DFT results

Calculations on Ca2HfTiO6 [I4/m] (+0.8% uniaxial strain along [100]) with PBEsol yield an E_strained − E_unstrained of 0.435 meV per atom and a uniaxial normal stress (compression negative) of 1.688 GPa. Calculations on AgYS2O8 [C2/m] with MACE-MPA-0 (machine-learned potential) (remark: doubtful: it relaxed to a cell whose proportions differ from the given one's by over 8%) yield a bulk modulus K of 24 GPa. With optB88-vdW, we obtain for tetragonal CsFe2P2 [I4/mmm, no. 139] (at the lattice parameters of CsFe2As2) (remark: doubtful) a largest single-site spin moment (m_max) of 0.000 Bohr magnetons. Calculations on monoclinic CoRuNi2 [Pm, no. 6] with PBEsol yield a mean atomic volume of 11.2 Å3/atom. With optPBE-vdW, we obtain for cubic Ca3CoO [Pm-3m, no. 221] (collinear up-up-down state) a largest single-site spin moment (m_max) of 1.452 Bohr magnetons and a ΔE with respect to the parallel-spin start of 53.83 meV per Co atom. With r2SCAN+D3(BJ), we obtain for monoclinic C12Br8N4S2 [C2/m, no. 12] a mean atomic volume of 18.5 Å3/atom. With PET-MAD-S 1.6+D3(BJ) (machine-learned potential), we obtain for tetragonal Na2MgSiS4 [I-42m, no. 121] a GH of 17.48 GPa, a modulus of elasticity (Hill average) of 45.46 GPa, a c11 of 56.58 GPa, a c12 of 25.27 GPa, a c13 of 16.99 GPa and a c33 of 123.2 GPa. With PBEsol+DMFT, we obtain for cubic FeRh2Ge [Fm-3m, no. 225] (at the lattice parameters of FeCo2Ge) a largest persistent d-electron local moment in the paramagnet of 2.655 Bohr magnetons and a largest instantaneous d-shell magnetic moment of 2.816 Bohr magnetons. Calculations on orthorhombic Ru4CoNi3 [Imm2, no. 44] (at 20 GPa) with vdW-DF yield a computed band gap Eg of 0.00 eV. Calculations on monoclinic La4Zn4Al3In [Pm, no. 6] (-2.25% axial strain in the [100] direction) with HSE06 yield a mean atomic volume of 23.7 Å3/atom. With r2SCAN, we obtain for Fe2Sn [P63/mmc] a magnetic moment of 1.63 Bohr magnetons per atom. Calculations on hexagonal Pt2Si3 [P6_3/mmc, no. 194] (under uniaxial strain of +1% in the [11-20] direction, other dimensions fixed) with PBEsol yield a DOS near EF (about ±0.2 eV) of 0.294 states/eV per atom, an E_strained − E_unstrained of 1.127 meV per atom and a uniaxial normal stress (compression negative) of 2.282 GPa. Calculations on trigonal Ba3SrTaNbO9 [P3m1, no. 156] ((0001)-plane biaxial strain: +2%) with MACE-MPA-0 (machine-learned potential) yield an E_strained − E_unstrained of 6.620 meV per atom and a mean in-plane stress σ∥ (positive = tensile) of 3.217 GPa. Calculations on chrysene (C18H12) (at 0.5 GPa) with HSE06+D3 yield a lattice constant a of 22.37 Å, a unit-cell edge length b of 5.947 Å, a lattice constant c of 8.301 Å, a volumetric mass density of 1.381 g cm⁻³, a mean distance to the closest neighbouring atom of 1.147 Å and a shortest bond length from C to its first coordination sphere of 1.079 Å. As measured, C18H12 (C2/c) has b = 6.205 Å (synchrotron powder X-ray diffraction, on the paper's own axes). With HSE06, we obtain for trigonal Cd5HgS5Te [P3m1, no. 156] (at 4 GPa) a computed lowest direct band-gap energy E_dir of 0.460 eV. Calculations on monoclinic Ge2Se5 [C2/m, no. 12] with PET-OMat-S (machine-learned potential) yield a bulk modulus K of 15 GPa. Calculations on tetragonal Au5Zn4Ge [P4/mmm, no. 123] with PBEsol (remark: without LO-TO splitting) yield a highest optical phonon frequency at Γ of 165 cm⁻¹. With SCAN+rVV10, we obtain for delafossite InAgO2 [R-3m] (+2.25% shear strain between [1-100] and [11-20]) an electron effective mass m* of 0.31 m_0. Calculations on cubic TaW2 [Fd-3m, no. 227] with MS-B86bl yield a formation energy per atom of 0.08 eV/atom. Calculations on triclinic Cr4Al11 [P-1, no. 2] with PBEsol (remark: doubtful: the cell's symmetry or starting geometry may have kept it from a lower structure) yield a DOS near EF (about ±0.4 eV) of 0.573 states/eV per atom, a spin polarization near the Fermi level of -14.96 % and a largest single-site spin moment (m_max) of 1.451 Bohr magnetons. Calculations on alpha-O [C2/m, no. 12] (+1% axial strain in the [010] direction) with HSE06+D3 yield a computed band gap Eg of 4.31 eV. Calculations on TeI4 [I41/amd] with rev-vdW-DF2 yield an electron effective mass m* of 1.05 m_0. With HSEsol, we obtain for BiNi2GaO6 [R3] (-2.4% biaxial strain in the (11-20) plane) (remark: doubtful: the cell isn't fully relaxed) a magnetic moment of 0.20 Bohr magnetons per atom. Calculations on orthorhombic Fr4AgBr3 [Cmmm, no. 65] with SCAN0 yield an optical absorption threshold at 10 per micron of 3.573 eV, a R(589 nm) of 7.973 %, a refractive index at 589 nm of 1.787, a 589 nm extinction coefficient of 0.000, a refractive index at 193 nm of 1.814 and a 193 nm extinction coefficient of 0.408. Calculations on orthorhombic Nb3Ru6AlNi2 [Immm, no. 71] with r2SCAN+rVV10 yield a mean atomic volume of 14.0 Å3/atom. Calculations on orthorhombic ScNbO4 [Cmmm, no. 65] (-0.8% axial strain in the [100] direction) with PBEsol (remark: without LO-TO splitting) yield a highest optical phonon frequency at Γ of 806 cm⁻¹. Calculations on trigonal Zr3Pt2NiGe3 [P3m1, no. 156] (+1% equibiaxial strain in (11-20), other strain components zero) with PBEsol yield a hole eff. mass (directional harmonic avg.) of 0.515 m_0, an E_strained − E_unstrained of 3.991 meV per atom and a mean in-plane stress σ∥ (positive = tensile) of 3.404 GPa. Calculations on rhombohedral Nb3Mo2Cu2 [R3m, no. 160] (at 3 GPa) with PET-OMAD-S (machine-learned potential) yield a mean atomic volume of 15.3 Å3/atom. With HSE06, we obtain for PdF2-type CoF2 (parallel spin configuration) a largest single-site spin moment (m_max) of 2.784 Bohr magnetons. As measured, CoF2 (rutile, P42/mnm) has an ordered moment of 2.57 μB (powder, for Co, neutron diffraction). With SevenNet-l3i5 (machine-learned potential), we obtain for trigonal LaPtSbO6 [P312, no. 149] a bulk modulus K of 135 GPa. With PET-MAD-S 1.6 (machine-learned potential), we obtain for tetragonal K2TeAt6 [I4/m, no. 87] a bulk modulus K of 9 GPa. With PET-OMat-S (machine-learned potential), we obtain for orthorhombic HgAsP [I2_12_12_1, no. 24] a mean atomic volume of 25.7 Å3/atom.